With HSE06, we obtain for BaCuIrNi (space group R3m, No. 160) (+1.6% (0001) biaxial strain) (remark: without LO-TO splitting) a highest Γ-point phonon frequency of 217 cm^-1.

Calculations on AsAuBa2 (space group R-3m, No. 166) with r2SCAN yield a conduction-band effective mass of 0.31 m_0.

With LDA, we obtain for Sr2MgZr3N6 (space group C2/m) (remark: doubtful) a conduction-band effective mass of 0.28 m_0.

With PET-OMAD-S (machine-learned potential), we obtain for AlAs a volume per atom of 22.9 A^3/atom. As measured, it has a volume of 22.67 Å³/atom (diffraction).

Calculations on Lu5In (space group P4/mmm) with PBEsol yield a volume per atom of 26.3 A^3/atom.

Calculations on tetragonal IrV with LDA yield a theoretical band gap of 0.00 eV.

Calculations on ScNiAl (space group P-62m) with PBEsol yield a formation energy from the elements of -0.64 eV atom⁻¹.

Calculations on AsCsHg4P2 (space group P4/mmm, No. 123) with SevenNet-0+D3(BJ) (machine-learned potential) yield a VRH shear modulus G of 4.25 GPa, an E_VRH of 12.09 GPa, an elastic stiffness constant C11 of 39.15 GPa, an elastic stiffness constant C12 of 24.81 GPa, an elastic stiffness constant C13 of 19.26 GPa and an elastic stiffness constant C33 of 31.82 GPa.

With PET-OMat-S (machine-learned potential), we obtain for Hf2SbW (space group P4/mmm, No. 123) a bulk modulus of 138 GPa.

Calculations on Ga6NbTi (space group P4/mmm, No. 123) with r2SCAN+rVV10 yield a volume per atom of 15.4 A^3/atom.

With r2SCAN, we obtain for MoNb2Ru9 (space group P-3m1, No. 164) (remark: without LO-TO splitting) a highest Γ-point phonon frequency of 222 cm^-1.

Calculations on MgNiO2 (space group Pmmm, No. 47) with PBEsol yield a v_t (polycrystal) of 4.520 km/s and an elastic Debye temperature θ_D of 719.7 K.

Calculations on Sr2InSbO6 (space group C2/m) with optB88-vdW yield a theoretical band gap of 1.38 eV. Experiment gives Sr2InSbO6 (P21/c) a band gap of 4.2 eV (powder, diffuse reflectance).

With HSE06, we obtain for BeMg3SeTe3 (space group Cm) a theoretical band gap of 2.88 eV.

Calculations on Mg3Hf2TiIr3Al3 (space group Imm2) (+0.75% biaxial strain in the (001) plane) with r2SCAN yield an elastic strain energy of 0.959 meV atom⁻¹ and an average in-plane stress (tensile positive) of 1.290 GPa.

Calculations on BeMg3S4 (space group Cm, No. 8) with PBEsol yield a formation energy from the elements of -1.29 eV atom⁻¹.

Calculations on GaNi4Y (space group Cmmm, No. 65) (in the YNi4Si lattice) with HSE06 yield a density of states within about 0.2 eV of the Fermi energy of 0.308 states/eV per atom.

With PBEsol, we obtain for CdMgPbSe4Zn (space group I-4, No. 82) a theoretical band gap of 1.22 eV.

Calculations on Ge4Si3Sn5 (space group Cm, No. 8) with PBEsol yield a bulk modulus of 57 GPa.

With PBEsol+D3, we obtain for As2BiSb (space group R3m, No. 160) (remark: doubtful) a Fermi-surface average of v_F of 5.784 10⁵ m/s.

Calculations on kesterite Cu2Se4SnZn (+1% (100) biaxial strain) with B3LYP yield a theoretical direct band gap of 1.003 eV. Experimentally, unstrained Cu2Se4SnZn (I-4) has a band gap of 1.0 eV (direct).

Calculations on CsInO2 (space group R-3m, No. 166) with r2SCAN yield a density ρ of 6.791 g/cm³, a ⟨d_NN⟩ of 2.448 Å, a lattice parameter a of 3.430 Å, a cell length c of 20.14 Å and a mean bond length between the Cs site and its 6 nearest neighbours of 3.008 Å.

Calculations on MoWPt10 (space group C2/m) with r2SCAN yield a formation energy from the elements of -0.21 eV atom⁻¹.

Calculations on AgAs2Ba2Li (space group P-6m2, No. 187) with r2SCAN (remark: doubtful) yield a conduction-band effective mass of 0.09 m_0.